Calculated properties

AlGaIn5N7 [R3m, rhombohedral] (-1% uniaxial strain along [0001]) was studied in PET-MAD-S 1.6 (machine-learned potential), where its cell volume per atom equals 11.4 A^3/atom.

GaCdInF6 [P312, trigonal] was studied in PET-MAD-S 1.6 (machine-learned potential), where its cell volume per atom equals 17.2 A^3/atom.

BiLuO2 [R-3m, rhombohedral] was studied in r2SCAN meta-GGA, where its cell volume per atom equals 17.6 A^3/atom.

CrMo2WC4 [Pmm2, orthorhombic] (Pmm2 order with 67% unlike pairs) was studied in GGA-PBEsol, where its cell volume per atom equals 9.7 A^3/atom.

AlMg3ScO6 [R3m, rhombohedral] was studied in rigid-ion Morse (force field), where its cell volume per atom equals 11.2 A^3/atom.

Within SG4, PdVTa [P4mm, tetragonal] (at 3 GPa) is found to have a cell volume per atom of 14.9 A^3/atom.

Within MACE-MPA-0 (machine-learned potential), Ti7Si4 [R-3m, rhombohedral] is found to have a cell volume per atom of 15.6 A^3/atom.

Within GGA-PBEsol, Ga4Ti3 [Immm, orthorhombic] is found to have a cell volume per atom of 15.5 A^3/atom.

As measured, Ca2SnO4 (Pbam) has a volume of 13.02 Å³/atom (diffraction). dicalcium stannate [Pnma, orthorhombic] was studied in r2SCAN meta-GGA, where its cell volume per atom equals 15.7 A^3/atom.

Measurements on unstrained VO2 (P42/mnm) find a volume of 9.77 Å³/atom (diffraction). Within SevenNet-l3i5 (machine-learned potential), rutile vanadium(IV) oxide (+1.2% uniaxial strain along [110]) is found to have a cell volume per atom of 10.4 A^3/atom.

In the lab, C38H22 (P21/c) at ambient pressure shows a volume of 10.64 Å³/atom (173 K, diffraction). Within HSE06+D3(BJ), C38H22 [P21/c, monoclinic] (at 2 GPa) (remark: doubtful: the cell isn't fully relaxed) is found to have a cell volume per atom of 9.1 A^3/atom.

Within MACE-MPA-0 (machine-learned potential), SnScIO6 [P312, trigonal] is found to have a cell volume per atom of 12.7 A^3/atom.

Within HSE06+D3, P2Se3S [Cm] is found to have a cell volume per atom of 23.4 A^3/atom.

Within MACE-MPA-0 (machine-learned potential), ordered Cd0.75Zn0.25Se0.75Te0.25 [Pmm2, orthorhombic] is found to have a cell volume per atom of 30.1 A^3/atom.

FeMnCsCl6 [P312, trigonal] was studied in HSE06 hybrid DFT (remark: not the ground state), where its cell volume per atom equals 31.6 A^3/atom.

In experiments on unstrained InBi (P4/nmm), the volume is 29.88 Å³/atom (diffraction). indium monobismuthide [P-6m2, hexagonal] (+1% uniaxial strain along [0001]) was studied in r²SCAN+D3(BJ), where its cell volume per atom equals 29.2 A^3/atom.

Zr3Ir2Cu [Cmmm] was studied in r2SCAN meta-GGA, where its cell volume per atom equals 17.6 A^3/atom.

SrB2PtO6 [R-3, rhombohedral] (-3.6% biaxial strain in the (0001) plane) was studied in r2SCAN meta-GGA, where its cell volume per atom equals 11.3 A^3/atom.

AlCu3Ti2 [Cmmm, orthorhombic] was studied in HSE06 hybrid DFT (remark: doubtful), where its cell volume per atom equals 14.1 A^3/atom.

Within GGA-PBEsol, CuNi3Co4 [P2/m, monoclinic] (-1% uniaxial strain along [010]) is found to have a cell volume per atom of 10.4 A^3/atom.

Within rev-vdW-DF2, RuTiBr6 [P-31m, trigonal] (+1% biaxial strain in the (0001) plane) is found to have a cell volume per atom of 27.6 A^3/atom.

NiMo3W2 [Pmmm, orthorhombic] was studied in r2SCAN meta-GGA, where its cell volume per atom equals 15.2 A^3/atom.

Experimentally, unstrained Ga4GeO8 (C2/m) has a volume of 10.84 Å³/atom (diffraction). α-Ga4GeO8 (+1.5% uniaxial strain along [010]) was studied in GFN1-xTB (tight binding), where its cell volume per atom equals 11.6 A^3/atom.

Experimentally, C8H10N2O3 (Cc) at ambient pressure has a volume of 10.17 Å³/atom (223 K, diffraction). C8H10N2O3 [Cc, monoclinic] (at 8 GPa) was studied in rVV10 (remark: doubtful: the cell isn't fully relaxed), where its cell volume per atom equals 7.1 A^3/atom.